{"compound": "ordered SrHf0.5Ti0.5O3", "space_group": "P4/mmm, no. 123", "system": "pressure: 3 GPa", "method": "optB88-vdW", "remark": "doubtful", "average electron effective mass [m_0]": 0.66}
{"compound": "Ba2F6OTi", "space_group": "Cc, no. 9", "method": "PBEsol", "lattice parameter a [Å]": 11.38, "unit-cell parameter b [Å]": 9.268, "lattice parameter c [Å]": 7.193, "calculated density [g cm⁻³]": 4.942, "mean nearest-neighbor separation [Å]": 2.156, "lattice angle β of the conventional cell [degrees]": 126.7, "lab value": "a = 11.446, b = 9.304, c = 7.252 Å (diffraction structure refinement, on the paper's own axes)"}